rev-vdW-DF2 run on H₄PdO₂I₂ (No. 53), under 2.5 GPa pressure finished: mean atomic volume = 15.3 Å3/atom
rVV10 run on C₂H₉N₄O₄As (No. 9) finished: mean atomic volume = 9.3 Å3/atom
r²SCAN run on Sc3TlO (Pm-3m) finished: mean atomic volume = 17.5 Å3/atom
rev-vdW-DF2 run on PbS (Cmcm) finished: mean atomic volume = 26.0 Å3/atom; vs expt.: PbS (Fm-3m): volume = 26.06 Å³/atom (250 K, diffraction)